First-principles data

PBEsol gives Cu2MnSiSe4 (I-42m) (remark: without LO-TO splitting) a highest phonon wavenumber at q = 0 (without LO–TO splitting) of 390 cm⁻¹.
r2SCAN+D3(BJ)-ATM predicts that Ti2CGe MAX phase (+1.5% (10-10) biaxial strain) has a mean atomic volume of 13.4 Å³ per atom.
PBEsol predicts that ScZr2N3 (Immm) has a theoretical bandgap energy of 0.00 eV.
r2SCAN predicts that Ba2CaB2Se4S2 (P-1) has a static dielectric constant of 12.4.
HISS gives MoAl (Pmma) (on the lattice of MoPt) a density of states N(E) averaged over approximately EF ± 0.2 eV of 0.468 states/eV per atom and an average Fermi velocity of 5.441 10⁵ m/s.
r2SCAN gives LiRhTe2 (P-3m1) a crystal density of 6.921 g/cm3, an average nearest-neighbor distance ⟨dNN⟩ of 2.753 angstrom, a unit-cell parameter a of 4.085 angstrom and a mean Li-site bond distance (CN = 8) of 2.948 angstrom.
MACE-MPA-0 (machine-learned potential) predicts that CdIn4P4Se (R3m) has a bulk modulus K of 61 GPa.
PBEsol gives MgY2Rh2 (Immm) (at 1.5 GPa) (remark: without LO-TO splitting) a highest phonon wavenumber at q = 0 (without LO–TO splitting) of 331 cm⁻¹.
PBEsol gives RbIrTe2 (P63/mmc) (on the lattice of CsIrTe2) (remark: doubtful) an average electronic part of the relative permittivity of 13.13 and a static refractive index n(0) averaged over directions of 3.624.
SCAN+rVV10 predicts that WMo (P42/mmc) has a density of states N(E) averaged over approximately EF ± 0.2 eV of 0.410 states/eV per atom.
r2SCAN-L gives AgCu3Pt2 (P3m1) a density of states N(E) averaged over approximately EF ± 0.2 eV of 0.373 states/eV per atom.
r2SCAN gives Mg6ZnO7 (I4/mmm) (+1.6% biaxial strain in the (110) plane) an out-of-plane strain normal to (110) of -1.046 %.
PET-MAD-S 1.6 (machine-learned potential) gives InGa2Al2N5 (Imm2) a mean atomic volume of 11.7 Å³ per atom.
r2SCAN predicts that WAl (P4/nmm) has a minimum optical phonon frequency ω_min at the Γ point (imaginary modes negative) of 152.3 cm⁻¹.
r2SCAN gives strontium scandate (Cmcm) an average electronic part of the relative permittivity of 4.203 and a static refractive index n(0) averaged over directions of 2.050.
r2SCAN+SOC predicts that BaMgAg2 (R-3m) has a density of states N(E) averaged over approximately EF ± 0.2 eV of 0.518 states/eV per atom and an average Fermi velocity of 6.264 10⁵ m/s.
AM05 predicts that ordered Sn0.125Ge0.125Si0.75 (P3m1) has a theoretical bandgap energy of 0.00 eV.
rVV10 predicts that Zn2Al2Se5 (P-3m1) has a formation energy per atom of -0.65 eV per atom.
SCAN0 predicts that scheelite SrWO4 (I41/a) (-1.6% uniaxial strain along [110]) has a theoretical bandgap energy of 7.09 eV.
r2SCAN+D3(BJ) gives Mg2CdZnO4 (I-42m) (+0.8% biaxial strain in the (001) plane) a minimum optical phonon frequency ω_min at the Γ point (imaginary modes negative) of 129.3 cm⁻¹, an average electronic part of the relative permittivity of 3.684 and a static refractive index n(0) averaged over directions of 1.919.
MACE-MPA-0 (machine-learned potential) predicts that HfZrCu (P4/nmm) has a second-order elastic constant C44 of 67.44 GPa, a ν_VRH of 0.306, a speed of sound (longitudinal, polycrystalline) of 4.225 km s⁻¹, a transverse acoustic velocity vT in polycrystalline form of 2.233 km s⁻¹ and a Debye temperature (elastic) of 277.5 K.
mBEEF predicts that Ruddlesden-Popper barium orthostannate (I4/mmm) (+0.5% [001] uniaxial strain) has a mean atomic volume of 16.6 Å³ per atom. As measured, unstrained Ba2SnO4 (I4/mmm) has a volume of 16.17 Å³/atom (diffraction).
HSE03 gives MgMnCo2 (P4/mmm) (-2.25% (001) biaxial strain) (remark: doubtful: it relaxed to a cell whose proportions differ from the given one's by over 8%) a mean atomic volume of 15.1 Å³ per atom.
rVV10 gives Ta2WSnTe8 (P3m1) a density of states N(E) averaged over approximately EF ± 0.4 eV of 0.591 states/eV per atom.
HISS predicts that tetragonal yttrium dicarbide (+1% (001) biaxial strain) has a theoretical bandgap energy of 0.00 eV. As measured, unstrained YC2 (CaC2 type (C11a), body-centred tetragonal, I4/mmm) has a band gap of 0 eV (a metal, no gap).
LDA predicts that AuAgCuZn (F-43m) has a density of states N(E) averaged over approximately EF ± 0.2 eV of 0.282 states/eV per atom and an average Fermi velocity of 12.47 10⁵ m/s.
r2SCAN predicts that Ba2InAsO6 (Fm-3m) (remark: without LO-TO splitting) has a highest phonon wavenumber at q = 0 (without LO–TO splitting) of 720 cm⁻¹.
HLE16 gives Zn4InGaO7 (P6_3/mmc) a theoretical lowest direct bandgap of 3.002 eV.
r2SCAN predicts that YPt5Al2 (I4/mmm) has a mean atomic volume of 15.8 Å³ per atom.
LDA predicts that ordered Si0.5Ge0.5 (P-6m2) has a mean atomic volume of 20.9 Å³ per atom.
r2SCAN gives ZrTiFeAl3 (R3m) (remark: doubtful; without LO-TO splitting) a highest phonon wavenumber at q = 0 (without LO–TO splitting) of 509 cm⁻¹.
HSE06 gives VCr3B2 (Fmm2) a density of states N(E) averaged over approximately EF ± 0.2 eV of 0.435 states/eV per atom.